Formula & Space group & Functional & low-frequency dielectric constant & measured \\
\hline
iodyl fluoride & P212121 & r²SCAN and r²SCAN+rVV10 & 12 & - \\
Ba2 H6 Pt1 & Cmce & r2SCAN & 14 & - \\
Bi2 O4 Sr1 & R-3m & r²SCAN and r²SCAN+rVV10 & 10 & - \\
clinopyroxene zinc metasilicate & - & r2SCAN & 8 & - \\
Co(HSeO3)2·2H2O & P21/c & r²SCAN+U+rVV10 and HSE06 & 6 & - \\
MgZnPdF6 & P-31c & r²SCAN and HSE06 & 6 & - \\
C8H6O5Zn & C2/c & r²SCAN and r²SCAN+rVV10 & 5 & - \\
PbC10N2H8Br2 & C2/m & r²SCAN and r²SCAN+rVV10 & 6 & - \\
Br2 Pd1 Se6 & P-1 & r²SCAN and r²SCAN+rVV10 & 10 & - \\
Ce1 Li8 O6 & R-3 & r2SCAN & 12 & - \\
lanthanum copper oxytelluride & P4/nmm & r2SCAN & 19 & - \\
EuCOB & Cm & r²SCAN and HSE06 & 10 & - \\
γ′-gallium(II) selenide & R-3m & r²SCAN and r²SCAN+rVV10 & 9 & GaSe (P-6m2): static permittivity 9.8 (in the basal plane, infrared channel spectra) \\
Ba1 Cr2 Mg1 O8 & P-3m1 & r2SCAN & 9 & - \\
Ag4HgSi2S7 & Cc & r2SCAN & 13 & - \\
In1 S2 Sc1 & R3m & r2SCAN & 74 & - \\
tetragonal double perovskite barium yttrium tantalate & - & r2SCAN & 36 & BaY0.5Ta0.5O3 (alloy, Fm-3m): static permittivity 33 (ceramic, microwave frequency) \\
Gd2(C3H2O6)3·6H2O & R32 & r²SCAN+rVV10 and HSE06 & 5 & - \\
As2 Ca1 Mg1 Sr1 & Cmc21 & r²SCAN and r²SCAN+rVV10 & 15 & - \\
Mg14FeCrO16 & Pmmm & r²SCAN+U and HSE06 & 10 & - \\
SrBr2·H2O & Pnma & r2SCAN & 9 & - \\
Ge1 K1 N1 O1 & Pca21 & r2SCAN & 8 & - \\
P5 Sc1 & P21/m & r2SCAN & 16 & - \\
Ca1 O8 V4 & Cm & r²SCAN+U and HSE06 & 21 & - \\